First-principles data

With PW91, we obtain for NaNbS2 [P63/mmc] a volume of 18.1 Å^3/atom. When it is measured, the volume is 17.81 Å³/atom (diffraction).

With DFT (r2SCAN), we obtain for Ti4FeS8 [C2/m] a volume of 17.0 Å^3/atom. Experimentally, it has a volume of 17.82 Å³/atom (diffraction).

Calculations on W2N (ditungsten nitride) [P-31m] (under biaxial strain of -2% in the (0001) plane) with optB88-vdW yield a volume of 12.5 Å^3/atom.

With PET-MAD-S 1.6 (machine-learned potential), we obtain for WMoN2 [P63/mmc] (+0.8% biaxial strain in the (0001) plane) a volume of 10.1 Å^3/atom.

Calculations on ordered Ta0.5Nb0.5S4 [P422] with PET-OMat-S (machine-learned potential) yield a volume of 18.6 Å^3/atom.

Calculations on KPtCoF5 [Imma] with PBE+U yield a volume of 15.8 Å^3/atom.

Calculations on SrAl2HfO6 [I-42m] with DFT (r2SCAN) yield a volume of 10.1 Å^3/atom.

With DFT (PBEsol), we obtain for Ga2PN [P-4m2] (P222 order) a volume of 15.4 Å^3/atom.

With DFT (PBE), we obtain for IrCoSi4 [P4/mmm] a volume of 14.2 Å^3/atom.

With MACE-MPA-0 (machine-learned potential), we obtain for BaSrTiPbO6 [F-43m] a volume of 14.3 Å^3/atom.

Calculations on ordered ZrGe0.5Si0.5O4 [I-4] (under biaxial strain of +2% in the (100) plane) with DFT (PBE) yield a volume of 10.7 Å^3/atom.

With DFT (PBEsol), we obtain for ordered Hf0.5Ti0.5WSi2 [Pmm2] a volume of 15.3 Å^3/atom.